DFT results

NbPtGe (space group Pnma, orthorhombic) by PET-MAD-S 1.6 (machine-learned potential) → cell volume per atom 16 A^3/atom
NiMoF6 (space group R-3) by PBEsol → cell volume per atom 13 A^3/atom
Li2PtF6 (space group Fm-3m, cubic) by OFR2 → cell volume per atom 13 A^3/atom; vs measured: Li2PtF6 (P21/c): volume 11.02 Å³/atom (diffraction)
InAl5P3Sb3 (space group P3m1), -0.8% biaxial strain in the (0001) plane by r2SCAN → cell volume per atom 25 A^3/atom
PuAl3 (space group R-3m, rhombohedral), under uniaxial strain of +2.4% in the [11-20] direction by MACE-MPA-0 (machine-learned potential) (remark: not the ground state) → cell volume per atom 20 A^3/atom
SrCd2Pt (space group Cmcm, orthorhombic) by PBEsol → cell volume per atom 23 A^3/atom
Sc3Sn (space group Pm-3m, cubic) by OFR2 → cell volume per atom 22 A^3/atom
MgLa3N (space group Pmmm, orthorhombic), -2% (010) biaxial strain by PET-OMat-S (machine-learned potential) → cell volume per atom 27 A^3/atom
NiSe2 (space group R-3m, rhombohedral) by LDA → cell volume per atom 19 A^3/atom; vs measured: NiSe2 (Pa-3): volume 17.65 Å³/atom (diffraction)
CsMg3CdP3 (space group Pmm2, orthorhombic) by r2SCAN → cell volume per atom 25 A^3/atom
Ru2NiCu5 (space group C2/m, monoclinic), external pressure of 5 GPa by PET-OMat-S (machine-learned potential) → cell volume per atom 12 A^3/atom
Ir3PtNi2 (space group P3m1, trigonal) by LDA → cell volume per atom 13 A^3/atom
SrZnSSe (space group R3m) by PBEsol → cell volume per atom 22 A^3/atom
TaNb2Si3Ge3 (space group C2, monoclinic) by PBEsol → cell volume per atom 15 A^3/atom
TiZrO4 (space group C2/m), -1.5% uniaxial strain along [001] by PET-OMat-S (machine-learned potential) → cell volume per atom 14 A^3/atom
TaNb2VN4 (space group Pmm2, orthorhombic), +1% (001) biaxial strain by r2SCAN+rVV10 → cell volume per atom 11 A^3/atom
Li2PbGeS3Se (space group Cm, monoclinic) by r2SCAN → cell volume per atom 22 A^3/atom
Pb5HgS6 (space group C2/m, monoclinic), +1.6% (001) biaxial strain by PET-MAD-S 1.6 (machine-learned potential) → cell volume per atom 26 A^3/atom
Hf6CoGa2 (space group P-62m, hexagonal) by PET-OMat-S (machine-learned potential) → cell volume per atom 19 A^3/atom
Pu4As3P (space group Pm-3m, cubic), +1% (001) biaxial strain by CHGNet 0.3.0 (machine-learned potential) → cell volume per atom 24 A^3/atom
LaAsO3 (space group R3m, rhombohedral) by HSE06 → cell volume per atom 20 A^3/atom
Co8Al (space group I4/mmm), spins alternating (001) planes by PBEsol → cell volume per atom 10 A^3/atom
Sc4CSeS2 (space group P-1, triclinic), +1.2% (001) biaxial strain by r2SCAN → cell volume per atom 17 A^3/atom
HfZr2STe5 (space group Cm, monoclinic), +0.5% (001) biaxial strain by r2SCAN+D3(BJ) → cell volume per atom 30 A^3/atom
LaRu2FeO6 (space group R3, rhombohedral), +1.2% (0001) biaxial strain by r2SCAN → cell volume per atom 12 A^3/atom
C14H14N4O6 (space group P-1, triclinic) by HSE06+D3(BJ) → cell volume per atom 9 A^3/atom; vs measured: volume 9.09 Å³/atom (100 K, diffraction)
GeI3 (space group R-3, rhombohedral), external pressure of 2 GPa by LDA → cell volume per atom 34 A^3/atom
AgTe2O5 (space group C2/c, monoclinic) by rev-vdW-DF2 → cell volume per atom 15 A^3/atom
Ru3Pd3Al5Sn (space group Cmm2, orthorhombic), +0.5% (001) biaxial strain by r2SCAN → cell volume per atom 14 A^3/atom
TaNb2Cr2N5 (space group Imm2, orthorhombic), external pressure of 10 GPa by r2SCAN → cell volume per atom 10 A^3/atom
TiPtO4 (space group P2/m) by SCAN+rVV10 → cell volume per atom 11 A^3/atom
Yb2NiPdSb2 (space group P-4m2, tetragonal) by PBEsol → cell volume per atom 22 A^3/atom